Computed values

Pd₂GeIn (C222), at a pressure of 2.5 GPa
functional: GGA-PBEsol
N(E) within ~0.2 eV of EF: 0.475 states/eV per atom
mean Fermi velocity ⟨vF⟩: 5.895 10⁵ m/s

Ta₂WMo₂ (C2/m), +1.5% isotropic strain within the (001) plane
functional: EAM (force field)
strain energy Es: 9.448 meV atom⁻¹
average of the two in-plane principal stresses (tension taken as positive): 6.035 GPa

Mn₂AuSi (P4/mmm)
functional: GGA-PBEsol
average nearest-neighbor distance: 2.523 Å
lattice constant a: 2.722 Å
unit cell dimension c: 7.046 Å
⟨d⟩ from the Si site to its 14 NNs: 2.685 Å

Cu (Fm-3m)
functional: SCAN
cell volume per atom: 11 Å3/atom
experiment: volume = 11.79 Å³/atom (293 K, diffraction)

Sr₈Rh₂Co₃ (P4mm)
functional: GGA-PBE
lattice constant a: 7.396 Å
unit cell dimension c: 7.343 Å

TiNb₂N₃ (Immm), uniaxial strain ∥ [001]: +2%
functional: GGA-PBE
longest Nb–neighbour distance in the first coordination sphere: 2.245 Å
avg. transverse strain εT: -0.615 %

Ti₂Ga₂SnGe (P4mm), -1.2% isotropic strain within the (001) plane
functional: MACE-MPA-0 (machine-learned potential)
cell volume per atom: 18 Å3/atom

NiIn4 (Ccce), +2% biaxial strain in the (001) plane, other dimensions held
functional: GGA-PBEsol
computed band-gap energy: 0.0 eV

InGa3P3As (Amm2)
functional: PBE+D3
cell volume per atom: 23 Å3/atom

V₆GaGe (Pm-3), under biaxial strain of +2% in the (001) plane, other dimensions fixed
functional: GGA-PBEsol
total magnetic moment per atom: 0.0 μB per atom

ScInSe₂Te (R3m)
functional: PBE+D3(BJ)
remark: doubtful: the gap is so narrow that the bands may be inverted
hole effective mass (harmonic mean over directions): 0.350 m_0

YAl₂Si₂ (P-3m1), uniaxial strain ∥ [1-100]: +2.4%
functional: r2SCAN meta-GGA
N(E) within ~0.2 eV of EF: 0.291 states/eV per atom
strain energy Es: 3.708 meV atom⁻¹
uniaxial stress (+ tensile, − compressive): 2.509 GPa

InAlSb₂ (P-4m2)
functional: PET-MAD-S 1.6 (machine-learned potential)
relative total energy (Cm phase taken as zero): -236.8 meV atom⁻¹

HfSSe (P3m1), under biaxial strain of +1.5% in the (0001) plane, other dimensions fixed
functional: GGA-PBE
computed band-gap energy: 0.7 eV

ZrPbS (P4/nmm), -4.5% isotropic strain within the (001) plane
functional: GGA-PBE
DOS(EF): 0.407 states/eV per atom
average of the two in-plane principal stresses (tension taken as positive): -11.02 GPa

GaAl₂N₃ (P3m1), P3m1 ordering, 33% unlike pairs
functional: PBE+D3(BJ)
computed band-gap energy: 3.3 eV
experiment: GaAl2N3 (alloy, P63mc): band gap = 4.87 eV (film, optical transmittance and reflectance)

tetragonal PbTiO₃, under biaxial strain of -1.5% in the (110) plane, other dimensions fixed
functional: PET-OMat-S (machine-learned potential)
remark: doubtful: it relaxed to a cell whose proportions differ from the given one's by over 8%
strain energy Es: 3.551 meV atom⁻¹
average of the two in-plane principal stresses (tension taken as positive): -2.839 GPa

Hf₂SnSiO₈ (I-4m2), +2% isotropic strain within the (001) plane
functional: r2SCAN meta-GGA
cell volume per atom: 12 Å3/atom

RbMg₄ScAs₄ (P2/m)
functional: DFT-LDA
computed smallest valence-to-conduction band gap at the same k-point: 0.496 eV

ZrTi₂GeO₈ (P2), uniaxial strain ∥ [010]: +1.5%
functional: rigid-ion Morse (force field)
cell volume per atom: 12 Å3/atom

Ba₃RhSbO₇ (I4mm)
functional: MACE-MPA-0 (machine-learned potential)
remark: without LO-TO splitting
highest phonon wavenumber at q = 0 (without LO–TO splitting): 590 1/cm

Mg₂Zn₃O₅ (I-4m2)
functional: r2SCAN meta-GGA
average electron effective mass: 0.27 m_0

In₂Al₃P₂As₃ (R3m), at a pressure of 4 GPa
functional: GGA-PBEsol
wavenumber of the lowest-lying optical phonon at the Brillouin zone centre (negative if imaginary): 35.39 1/cm

In₃GaSe₃S (P3m1)
functional: r²SCAN+D4
computed band-gap energy: 0.9 eV